{"compound": "InCd2AgS4", "space_group": "I-42m, No. 121", "system": "under 6 GPa", "method": "r2SCAN+rVV10", "calculated lowest direct bandgap [eV]": 1.210}
{"compound": "Sn2SrTe3", "space_group": "P-3m1, No. 164", "system": "constrained to the CaSn2Te3 lattice", "method": "TM", "calculated lowest direct bandgap [eV]": 0.567}
{"compound": "SrRa4O5", "space_group": "I4/m, No. 87", "method": "HSE06", "calculated lowest direct bandgap [eV]": 3.301, "reciprocal of the direction-averaged inverse hole effective mass [m₀]": 0.872}
{"compound": "Ga5P3Sb2", "space_group": "R3m, No. 160", "system": "+1.6% [11-20] uniaxial strain", "method": "HISS", "calculated lowest direct bandgap [eV]": 0.679, "strain energy per atom [meV atom⁻¹]": 2.783, "stress along the uniaxial loading direction (positive for tension) [GPa]": 2.280}
{"compound": "AlSc2N3", "space_group": "C2/m, No. 12", "system": "constrained to the Sc2GaN3 lattice", "method": "BEEF-vdW", "calculated lowest direct bandgap [eV]": 1.420}
{"compound": "Zn3MgO4", "space_group": "Pm, No. 6", "experiment": "Mg0.25Zn0.75O (alloy, wurtzite, P63mc): band gap 3.8 eV (film, 300 K, optical absorption)", "method": "r2SCAN", "calculated lowest direct bandgap [eV]": 1.804}
{"compound": "Bi2SrO4", "space_group": "C2/m, No. 12", "system": "constrained to the CaBi2O4 lattice", "method": "HISS", "calculated lowest direct bandgap [eV]": 3.474}
{"compound": "As4Se5", "space_group": "P21/m", "method": "r2SCAN+D3(BJ)", "calculated lowest direct bandgap [eV]": 1.629}
{"compound": "HfMgN2", "space_group": "I4_1/amd, No. 141", "method": "r2SCAN", "calculated lowest direct bandgap [eV]": 1.246}
{"compound": "Zn2GeO4", "space_group": "I-42m", "experiment": "Zn2GeO4 (willemite, R-3): band gap 4.6 eV", "method": "LDA", "calculated lowest direct bandgap [eV]": 2.093}
{"compound": "calcium hexafluorotitanate (CaTiF6)", "space_group": "Fm-3m, No. 225", "method": "rSCAN", "calculated lowest direct bandgap [eV]": 5.619}
{"compound": "Ga2STe2", "space_group": "I41md", "method": "HSE06", "calculated lowest direct bandgap [eV]": 1.759}
{"compound": "CsAgBr2", "space_group": "P4/nmm", "method": "DD-r2SCANH", "calculated lowest direct bandgap [eV]": 5.065}
{"compound": "Ga4InP5", "space_group": "Imm2, No. 44", "system": "constrained to the InGa4As5 lattice", "method": "LC-ωPBE", "calculated lowest direct bandgap [eV]": 5.919}
{"compound": "cadmium tin phosphide (CdSnP2)", "space_group": "I-42d, No. 122", "system": "constrained to the CdGeP2 lattice", "experiment": "unstrained CdSnP2 (chalcopyrite, I-42d): band gap 1.16 eV", "method": "WC", "calculated lowest direct bandgap [eV]": 0.844}
{"compound": "Cu2TeF6", "space_group": "R-3, No. 148", "method": "B3PW91", "calculated lowest direct bandgap [eV]": 2.176}